Computed values

Crystal, Symmetry, Case, lab value, Method, Remark, Result
Mg2NiAu3Zn10, Cm, -, -, DFT-PBEsol, -, calculated band gap 0.0 eV
intermetallic Sn3Ga, "Pm-3m, cubic", lattice parameters set to Cu3Ga values, -, MACE-MPA-0 (machine-learned potential), -, elastic constant C11 -48.28 GPa; elastic constant C12 -802.1 GPa; elastic constant C44 -359.8 GPa
intermetallic Ta2Co, "I4/mcm, tetragonal", biaxially strained by -2% in the (110) plane, unstrained Ta2Co (I4/mcm): volume 15.49 Å³/atom (diffraction), EAM (force field), -, volume 15 Å³ per atom
C10H10AgN2S8, "P-1, triclinic", -, -, rVV10, -, energy of formation 0.0 eV per atom
ordered MgHf0.5Ti0.5N2, "P1, triclinic", -, -, PET-OMAD-S (machine-learned potential), -, elastic Debye temperature 698.0 K
Al2Se3, Pna21, -, -, DD-r2SCANH, -, onset of strong absorption (10 per μm) 3.268 eV; reflectance at 589 nm 23.00 %; refractive index at 589 nm 2.843; extinction coefficient at 589 nm 0.001; refractive index at 193 nm 2.727; extinction coefficient at 193 nm 2.105
BFS, "Amm2, orthorhombic", -, -, SevenNet-l3i5+D3(BJ) (machine-learned potential), -, volume 19 Å³ per atom
ordered Ga0.4Al0.6As0.2Sb0.8, "Cm, monoclinic", +1% strain applied along the [010] axis, -, DFT-PBEsol, -, mean electron mass 0.05 electron masses
Ba2H2Se, "I4/mmm, tetragonal", -, -, DFT-HSE06, doubtful, hole mass (harmonic mean over directions) 2.885 m_e
La2AuZnSi2, P-6m2, -, -, DFT-HSE06, doubtful: it includes the strain energy of another functional's geometry, energy of formation -0.8 eV per atom
lutetium gallium aluminum nitride Lu3Ga2Al2N7, "R3m, rhombohedral", -, -, DFT-r2SCAN, -, volume 11 Å³ per atom
Sr2La2NiW2O12, R-3m, at 20 GPa, -, PBEsol+DMFT, -, largest lasting moment of a d shell in the paramagnet 1.772 μB; largest instantaneous moment of a d shell 1.843 μB